Computed values

Crystal; Symmetry; Theory; Formation enthalpy [eV/atom]; observed
KNb(BO3)2; R-3; r2SCAN; -2.68; -
BaPtF5; P-1; r2SCAN; -2.69; -
LiNiPt2O6; C2/m; r²SCAN+U; -1.01; -
MgBeSi; P4/nmm; r2SCAN; 0.01; -
Cs2RbLaF6; Fm-3m; PBE; -3.26; -
Ag2VF6; P-1; r²SCAN+U; -2.24; -
Cu2GeSe3; P1; r2SCAN; -0.22; Cu2GeSe3 (Cc): formation enthalpy = -173.9 kJ/mol, or -0.3004 eV/atom (powder, 298 K, EMF with a solid Cu+ electrolyte)
La2YP2; I4/mmm; r2SCAN; -1.40; -